{"compound": "C8H5BF3IO4", "space_group": "#2", "method": "r2SCAN+rVV10", "formation energy [eV per atom]": -0.70}
{"compound": "Mo2CuAl5 intermetallic", "space_group": "#123", "method": "r²SCAN", "remark": "metallic, and in good metals electrons carry most of the heat", "bulk over shear modulus": 1.42, "longitudinal sound speed [km/s]": 7.40, "transverse sound speed [km/s]": 4.46, "mean sound speed [km/s]": 4.93, "Debye temperature [K]": 602, "minimum lattice thermal conductivity [W/(m K)]": 1.5}
{"compound": "CsCe(CO3)2", "space_group": "#15", "method": "r2SCAN+U shifted to the HSE06 gap", "refractive index at 589 nm (at 20° from c)": 1.59, "refractive index at 589 nm (along b)": 1.65, "refractive index at 589 nm (at 41° from a)": 1.68}
{"compound": "Ca2MnPt3Ge4", "space_group": "P-4m2", "method": "r²SCAN", "states at Fermi level with spin-orbit coupling [per eV per atom]": 0.41}
{"compound": "chromium germanide (CrGe)", "space_group": "#38", "method": "r²SCAN", "net magnetic moment [μB per atom]": 0.00}
{"compound": "LaCu2Zn intermetallic", "space_group": "#62", "method": "r²SCAN", "colour CIELAB (L*)": 82, "colour CIELAB (a*)": -1, "colour CIELAB (b*)": 4, "colour CIELAB (C*)": 4}
{"compound": "tin iridium sulfide (SnIrS3)", "space_group": "#11", "method": "r2SCAN+rVV10", "reflectance (450 nm) [%]": 37, "reflectance (550 nm) [%]": 40, "reflectance (633 nm) [%]": 45, "reflectance (650 nm) [%]": 45}
{"compound": "C11H23Cl2NSi2Ti", "space_group": "P-1", "method": "HSE06", "calculated band gap [eV]": 3.39}
{"compound": "potassium hafnium iridium oxide (K2HfIrO6)", "space_group": "#225", "method": "HSE06", "calculated least direct gap [eV]": 0.97}
{"compound": "ordered Sr2.5Ca0.5As2", "space_group": "#71", "method": "HSE06", "calculated band gap [eV]": 0.14}
{"compound": "K2GeSeS2", "space_group": "#2", "method": "r2SCAN + spin-orbit coupling", "r2SCAN gap with the coupling [eV]": 2.53}
{"compound": "CuC2N8·H2O", "space_group": "#15", "method": "r²SCAN", "electron density of states mass [m_e]": 15, "effective density of conduction states at 300 K [per cm³]": 1.5e+21, "distance to the next conduction band of its spin [eV]": 2.22, "hole mass [m_e]": 7.7, "hole density of states mass [m_e]": 8.5, "effective density of valence states at 300 K [per cm³]": 6.3e+20}
{"compound": "C12H10Mn2N4O10", "space_group": "#14", "method": "r2SCAN+rVV10", "electrons per atom (filled shells, N 2p)": 3.3, "band centre from the valence band top (filled shells, N 2p) [eV]": -5.47, "electrons per atom (filled shells, H 1s)": 0.5, "band centre from the valence band top (filled shells, H 1s) [eV]": -7.65}
{"compound": "CrAt3", "space_group": "#148", "method": "r2SCAN+rVV10", "electron density of states mass [m_e]": 5.7, "effective density of conduction states at 300 K [per cm³]": 3.4e+20, "distance to the next conduction band of its spin [eV]": 0.00, "distance to the conduction bottom of the other spin [eV]": 1.40, "hole mass [m_e]": 1.1, "hole density of states mass [m_e]": 1.7}
{"compound": "YTaFe intermetallic", "space_group": "#129", "method": "r²SCAN", "permittivity at 633 nm (ε1)": 4.9, "permittivity at 633 nm (ε2)": 19}
{"compound": "gallium sulfide (Ga2S3)", "space_group": "#166", "measured": "Ga2S3 (Cc): bulk modulus = 47 GPa (powder, high-pressure X-ray diffraction)", "method": "r2SCAN+rVV10", "calculated least direct gap slope with log volume [eV]": 1.50, "hydrostatic bulk modulus [GPa]": 35.6}